## IrYC (space group No. 131)
r2SCAN results
volume per atom: 17 A^3/atom

## Y₃TiO₈H₃ (space group No. 11)
r2SCAN results
volume per atom: 11 A^3/atom

## Pd₃NiTiZrHfAs₄ (space group No. 6)
r2SCAN results
volume per atom: 17 A^3/atom

## La2RhAg (space group R-3m)
r2SCAN results
volume per atom: 29 A^3/atom

## Hf2Fe2CoRhAl2 (space group P-4m2)
r2SCAN results
volume per atom: 14 A^3/atom

## beta-AgI₃O₈
r2SCAN results
volume per atom: 16 A^3/atom
experimental value: volume 16.15 Å³/atom (293 K, diffraction)

## Sr2Ir3ZnGa4 (space group P-4m2)
r2SCAN results
volume per atom: 19 A^3/atom

## WICl₃ (space group No. 12)
r2SCAN+U+rVV10 results
volume per atom: 28 A^3/atom

## In₆Pt₅La₇Ge₃ (space group No. 174)
r2SCAN results
volume per atom: 25 A^3/atom

## IrFe₃ (space group No. 59)
r2SCAN results
volume per atom: 13 A^3/atom

## La₅LiSi₄ON₁₀ (space group No. 1)
r2SCAN results
volume per atom: 14 A^3/atom

## Eu₂Cs₃Cl₇ (space group No. 139)
r2SCAN+rVV10 results
volume per atom: 36 A^3/atom

## SrSe₂F₁₀ (space group No. 15)
r2SCAN+rVV10 results
volume per atom: 13 A^3/atom

## La2Ru2Ga2C (space group C2/m)
r2SCAN results
volume per atom: 20 A^3/atom

## CdAg₃Na₃Cl₈ (space group No. 166)
r2SCAN results
volume per atom: 23 A^3/atom

## YPm₂Li₃S₆ (space group No. 12)
r2SCAN results
volume per atom: 21 A^3/atom

## Sc₄Cu₃Te₈ (space group No. 44)
r2SCAN+rVV10 results
volume per atom: 27 A^3/atom

## Co₄ZrHf₂Si₄ (space group No. 71)
r2SCAN results
volume per atom: 14 A^3/atom

## SnNi₂Zr₂ (space group No. 65)
r2SCAN results
volume per atom: 18 A^3/atom
experimental value: SnNi2Zr2 (P4/mbm): volume 17.05 Å³/atom (diffraction)

## PuHgCuO₅ (space group No. 15)
r2SCAN results
volume per atom: 15 A^3/atom

## EuTl2Sn (space group Cmcm)
r2SCAN results
volume per atom: 28 A^3/atom

## InNaTeSe (space group No. 9)
r2SCAN+rVV10 results
volume per atom: 31 A^3/atom

## MoTiLiO₄ (space group No. 63)
r2SCAN+U results
volume per atom: 12 A^3/atom

## Cu₃Ca₅ (space group No. 140)
r2SCAN results
volume per atom: 27 A^3/atom

## TiLaTe₃ (space group No. 12)
r2SCAN+rVV10 results
volume per atom: 30 A^3/atom

## CuPbLi₂F₈ (space group No. 65)
r2SCAN results
volume per atom: 12 A^3/atom

## C14H18N4O4S2 (space group P-1)
r2SCAN+rVV10 results
volume per atom: 10 A^3/atom
experimental value: volume 10.50 Å³/atom (129 K, diffraction)

## V₄NbTa₃O₂₀ (space group No. 6)
r2SCAN results
volume per atom: 16 A^3/atom

## ZnSc₂B₆ (space group No. 55)
r2SCAN results
volume per atom: 10 A^3/atom

## Y2FeIn (space group P4/mmm)
r2SCAN results
volume per atom: 24 A^3/atom

## In₆RhSb₂ (space group No. 189)
r2SCAN+rVV10 results
volume per atom: 24 A^3/atom

## V₂NaCsO₆ (space group No. 15)
r2SCAN results
volume per atom: 19 A^3/atom